crystal	space group	system	method	remark	result	experiment
Mg₃CdS₄	P4̄3m	-	PBEsol	-	lowest optical phonon at the zone centre (negative if imaginary) 78.52 cm⁻¹; mean electronic relative permittivity 4.563; long-wavelength refractive index (mean over directions) 2.136; birefringence (extraordinary less ordinary index) 0.000	-
Ba₂NiWO₆	Fm3̄m	-	PBE+U	-	net magnetic moment 0.20 μB per atom	-
WMo₃Te₈	Pmm2	-	rev-vdW-DF2	-	calculated band gap 0.67 eV	-
FeSbSe4	-	sheet	r²SCAN	not the ground state	net magnetic moment 0.39 μB per atom	-
TiCoGa5	P4/mmm	+2% uniaxial strain along [001]	PBE	-	lattice constant a 4.054 Å; lattice constant c 6.634 Å; density 6.935 g/cm³; mean distance to the nearest neighbour 2.546 Å; shortest distance from Ga to its first shell of neighbours 2.432 Å; longest distance from Ga to its first shell of neighbours 2.867 Å	-
BiSbS₂I₂	Pmn2₁	-	PBE+D3(BJ)	-	calculated smallest direct gap 1.659 eV	-
Lu₂GaScO₆	P6̄m2	-	PBEsol	doubtful: it includes the strain energy of another functional's geometry	formation energy -3.14 eV per atom	-
MnCr₂O₄	F4̄3m	-	rigid-ion Morse (force field)	-	volume 11.0 Å³ per atom	MnCr2O4 (Fd-3m): volume = 10.72 Å³/atom (diffraction)
YAlBN₃	P3̄m1	-	rVV10	-	density 3.311 g/cm³; mean distance to the nearest neighbour 1.868 Å; lattice constant a 3.077 Å; lattice constant c 20.64 Å; mean distance from the Y site to its 3 nearest neighbours 2.052 Å	-
ScAlO₃	C2/m	(001) in-plane biaxial strain of +4.5%	PBEsol	-	hole mass (harmonic mean over directions) 2.250 m_e; energy relative to the unstrained cell 43.84 meV/atom; mean in-plane stress, positive in tension 13.34 GPa	-
TaMoS₄	-	ultrathin sheet, under an in-plane biaxial strain of +1.5%	PBEsol	-	density of states within about 0.2 eV of the Fermi level 0.413 states/eV per atom; energy relative to the unstrained cell 6.567 meV/atom; mean in-plane stress, positive in tension 2.331 N/m	-
zincite (ZnO)	-	-	PBE	-	calculated band gap 0.80 eV	band gap = 3.35 eV (hexagonal)
MgCdCl₄	P2/m	-	PBE+D3(BJ)	-	bulk modulus 22 GPa	-
BaTiO₂S	Pm	[010] axis strained uniaxially by -2.4%	LDA	-	hole mass (harmonic mean over directions) 0.527 m_e; energy relative to the unstrained cell 2.511 meV/atom; uniaxial stress, positive in tension -1.834 GPa	-
InAuS₃	Cc	-	PBEsol	-	mean electron effective mass 0.71 electron masses	-
ScZnAlO₄	R3m	(0001) in-plane biaxial strain of +1%	rigid-ion Morse (force field)	-	volume 10.8 Å³ per atom	-
In4PAs3	Cm	-	SevenNet-l3i5 (machine-learned potential)	-	lowest optical phonon at the zone centre (negative if imaginary) 51.09 cm⁻¹	-
SnSi₄C₅	P3m1	-	PET-MAD-S 1.6 (machine-learned potential)	without LO-TO splitting	highest zone-center phonon frequency 935 cm⁻¹	-
alpha-cristobalite SiO2	P41212	+3.6% biaxial strain in the (001) plane, other dimensions held	PBEsol	-	energy relative to the unstrained cell 5.296 meV/atom; mean in-plane stress, positive in tension 1.793 GPa	-
In4P2AsSb	P-4m2	-1.5% biaxial strain in the (001) plane	PBEsol	-	lattice constant a 4.244 Å; lattice constant c 12.38 Å; density 5.345 g/cm³; mean distance to the nearest neighbour 2.597 Å; shortest distance from As to its first shell of neighbours 2.623 Å; longest distance from As to its first shell of neighbours 2.623 Å	-
MgCd2Zn3O6	Cm	+3.6% biaxial strain in the (100) plane	r²SCAN	-	calculated smallest direct gap 0.919 eV	-
In₂GaScSb₄	P3m1	-	MACE-MPA-0+D3(BJ) (machine-learned potential)	without LO-TO splitting	highest zone-center phonon frequency 215 cm⁻¹	-
beta-Ge3N4	P63/m	-	PBEsol	-	lowest optical phonon at the zone centre (negative if imaginary) 104.9 cm⁻¹; mean electronic relative permittivity 5.185	-
Cd₃ZnS₃Se	R3m	-	PET-OMat-S+D3(BJ) (machine-learned potential)	-	shear modulus (Hill average) 19.09 GPa; Young's modulus (Hill average) 51.77 GPa; elastic constant C11 90.10 GPa; elastic constant C12 45.60 GPa; elastic constant C13 42.23 GPa; elastic constant C33 98.21 GPa	-
Sn₃SiO₈	P2	[100] axis strained uniaxially by +3%	HSE06@PBE	-	calculated band gap 3.33 eV	-
α-LiFeO2-type LiInO₂	-	P = 20 GPa	PBEsol	-	volume 9.4 Å³ per atom	-
MoCo	P4/mmm	-	PET-OMat-S (machine-learned potential)	-	formation energy 0.15 eV per atom	-
antiperovskite Sc₃InN	Pm3̄m	-	LDA	-	Poisson's ratio (Hill average) 0.197; longitudinal speed of sound in a polycrystal 6.909 km/s; transverse speed of sound in a polycrystal 4.243 km/s; elastic Debye temperature 544.2 K	-
MnFeNi₆	Cmmm	-	MEAM (force field)	-	volume 11.3 Å³ per atom	-
Mn₃Sn	P6₃/mmc	-	PBEsol	-	net magnetic moment 1.24 μB per atom	-
Ga₄Se₃Te₃	Pm	-	PBEsol	-	density 5.323 g/cm³; mean distance to the nearest neighbour 2.505 Å; lattice constant a 10.37 Å; lattice constant b 3.851 Å; lattice constant c 14.04 Å; β of the conventional cell 90.55 °	-
In₄Se₃S	P3m1	-	r²SCAN+rVV10	-	volume 28.8 Å³ per atom	-